Compound; Space group; Case; Theory; Remark; Result; experiment
GeBi2Te4; R-3m, no. 166; +1% (0001) biaxial strain; rev-vdW-DF2; -; directional harmonic mean hole mass ⟨1/mh*⟩⁻¹ 0.088 m₀; -
B2 MgAu; -; under 5 GPa pressure; PW91; -; calculated VBM–CBM gap 0.0 eV; -
Na2AgNiF6; P2_1/c, no. 14; -; PBE+U; -; "cell length a 5.430 Å; b 5.690 Å; length of lattice vector c 10.12 Å; cell angle beta (conventional cell) 122.2 deg"; -
HfWSiPd; Pmmm, no. 47; keeping the HfWSiGe lattice; DFT (PBEsol); -; "electronic DOS in a window of about ±0.2 eV centered on the Fermi energy 0.604 states/eV per atom; average electron speed at the Fermi level 3.421 10⁵ m/s"; -
YMn6Sn6; P6/mmm; -; DFT (PBEsol); -; magnetization M 1.0 μB per atom; -
theta-Al2O3; C2/m, no. 12; -; revPBE+D3(BJ); -; V/N 9 Å^3/atom; volume 9.37 Å³/atom (diffraction)
NbWS2Te2; P-6m2, no. 187; -; r2SCAN+rVV10; -; V/N 22 Å^3/atom; -
ZnSnS2; Imma, no. 74; -; rev-vdW-DF2; -; calculated VBM–CBM gap 0.0 eV; -
bcc Ni; -; -; DFT (r2SCAN); -; "electronic DOS in a window of about ±0.2 eV centered on the Fermi energy 1.103 states/eV per atom; average electron speed at the Fermi level 3.884 10⁵ m/s; spin polarisation near the Fermi level -71.77 %; maximum site-projected spin moment 0.626 μ_B"; Ni (fcc, Fm-3m): ordered moment 0.6 μB (for Ni, 0 K, neutron diffraction)
KAg2CoO3; Pnma, no. 62; -; DFT (r2SCAN); -; maximum site-projected spin moment 2.800 μ_B; -
InTe; R3m, no. 160; -; PET-OMAD-S+D3(BJ) (machine-learned potential); -; V/N 33 Å^3/atom; InTe (Fm-3m): volume 29.22 Å³/atom (diffraction)
InGaSb2N4; Pm, no. 6; -; DFT (LDA); -; V/N 16 Å^3/atom; -
2H-GaAs; -; -; DFT (PBEsol); -; calculated VBM–CBM gap 0.4 eV; GaAs (phase not stated): band gap 1.4 eV (cesiated surface)
MgZn2O3; P3m1, no. 156; +1.5% (0001) biaxial strain; HSE06@PBE; -; calculated direct gap Eg,dir 2.998 eV; MgZn2O3 (alloy, P63mc): band gap 3.99 eV (film, optical transmission)
ScSn2BiO6; Imm2, no. 44; under 2 GPa pressure; DFT (PBE); -; calculated VBM–CBM gap 0.4 eV; -
LuIn3; Pm-3m, no. 221; -; LDA+U; doubtful; average electron speed at the Fermi level 7.060 10⁵ m/s; -